Calculated properties

| compound | space group | case | functional | remark | average volume per atom [Å³ per atom] | expt. |
|---|---|---|---|---|---|---|
| monoclinic Sn₇GeAs₈Se₈ | P2 | pressurized to 1 GPa | PET-OMat-S+D3(BJ) (machine-learned potential) | - | 26.8 | - |
| monoclinic In₆Bi₂SbTe₂Se | Cm | - | PET-MAD-S 1.6 (machine-learned potential) | - | 29.0 | - |
| tetragonal ErFe₂Si₂ | I4/mmm | -2% isotropic strain within the (001) plane | r2SCAN meta-GGA | doubtful: it relaxed to a cell whose proportions differ from the given one's by over 8% | 15.1 | - |
| orthorhombic Rh₂B | Pnnm | - | PET-OMat-S (machine-learned potential) | - | 12.1 | - |
| monoclinic AuAsTe₄ | C2/m | pressurized to 6 GPa | r2SCAN meta-GGA | - | 25.0 | - |
| rhombohedral Cd₂SeTe | R3m | +2% [0001] uniaxial strain | CHGNet 0.3.0+D3(BJ) (machine-learned potential) | - | 31.4 | - |
| trigonal BaCaAu₂Ag₂ | P3̄m1 | - | DFT (PBEsol) | - | 24.7 | - |
| HfTaAu | P4/nmm | - | r2SCAN meta-GGA | - | 18.9 | - |
| pyrite iridium oxide | - | - | vdW-DF3-opt2 | - | 9.8 | IrO2 (P42/mnm): volume 10.68 Å³/atom (diffraction) |
| tetragonal Sr₃Co₂O₆ | I4/mmm | - | DFT (PBEsol) | - | 12.7 | - |
| trigonal CuInSb | P3m1 | - | r2SCAN meta-GGA | - | 22.6 | - |
| tetragonal LaGeAl₃ | I4mm | - | DFT (PBEsol) | - | 20.3 | - |
| trigonal CaWF₆ | P312 | - | PET-MAD-S 1.6 (machine-learned potential) | - | 15.3 | - |
| monoclinic AlInGa₂P₃As | Cm | - | MACE-MPA-0 (machine-learned potential) | - | 22.9 | - |
| tetragonal GeSi₅ | I4̄m2 | -0.8% [001] uniaxial strain | rev-vdW-DF2 | - | 20.6 | - |
| trigonal RhCuAl₄ | P3m1 | - | r2SCAN meta-GGA | - | 14.7 | - |